First-principles data

At the GGA-PBEsol level, ZnMg2O3 in I4/mmm (+2.25% biaxial strain in the (001) plane) shows a bulk modulus B of 147 GPa.
According to GGA-PBEsol, B2 CoGa in Pm-3m has a bulk modulus B of 201 GPa.
According to PET-OMAD-S (machine-learned potential), zircon-type lutetium(III) phosphate in I41/amd has a bulk modulus B of 116 GPa. In the lab, it shows a bulk modulus of 184 GPa (powder, high-pressure X-ray diffraction).
According to r²SCAN, AlCuPt in P3m1 has a bulk modulus B of 167 GPa.
According to PET-OMAD-S (machine-learned potential), B2 RuGa in Pm-3m (on the lattice of RuAl) has a bulk modulus B of 221 GPa.
At the PET-MAD-S 1.6 (machine-learned potential) level, InCuAu in F-43m (on the lattice of AuAgIn) shows a bulk modulus B of 52 GPa.
According to GGA-PBEsol, AlGa2InAs4 in I-42m has a bulk modulus B of 66 GPa.
At the PET-OMAD-S (machine-learned potential) level, cubic Sn3Y shows a bulk modulus B of 60 GPa.
According to PBE+D3(BJ), GeSiC2 in P-6m2 (-2% uniaxial strain along [1-100]) has a bulk modulus B of 95 GPa.
At the DFT-LDA level, rock-salt thallous chloride in Fm-3m shows a bulk modulus B of 30 GPa. In the lab, TlCl (Pm-3m) shows a bulk modulus of 23.6 GPa.
At the GGA-PBE level, CsCl-type MgPd shows a bulk modulus B of 96 GPa.
At the GGA-PBEsol level, chalcopyrite lithium gallium ditelluride (at 1 GPa) shows a bulk modulus B of 34 GPa.